Computed values

| Compound | Symmetry | System | Theory | Theoretical band gap [eV] | measured |
|---|---|---|---|---|---|
| CaOHF | No. 198 | - | DFT-HSE06 | 7.38 | - |
| CsKHfCl6 | P-43m | - | DFT-HSE06 | 5.50 | - |
| Hg4Mg6Sr5P10 | No. 12 | - | DD-r2SCANH with spin-orbit coupling | 1.62 | - |
| palladium(II) oxychloride (Pd2OCl2) | No. 141 | - | DFT-HSE06 | 2.50 | - |
| corundum-type Nb2Mg4O9 | - | - | DFT-HSE06 | 5.38 | - |
| Rb2I6BrCl | P-1 | - | r2SCAN+rVV10 | 1.29 | - |
| BaSrPd | R3 | no spin | r2SCAN+rVV10 | 0.00 | - |
| Sr3SiO | No. 167 | - | DD-RSH-CAM with spin-orbit coupling | 0.54 | Sr3SiO (Pnma): optical gap = 0.84 eV (from a Tauc plot for a direct gap, at room temperature, by diffuse reflectance, on a pressed powder) |
| Re2YSiC | No. 63 | - | DFT-r2SCAN | 0.00 | - |
| dolomite-type barium titanium borate | - | - | DFT-HSE06 | 4.35 | - |
| sodium hexafluoroaluminate (Na3AlF6) | No. 148 | - | DFT-HSE06 | 9.16 | - |
| AlCs2BrF4 | No. 123 | - | DFT-HSE06 | 5.61 | - |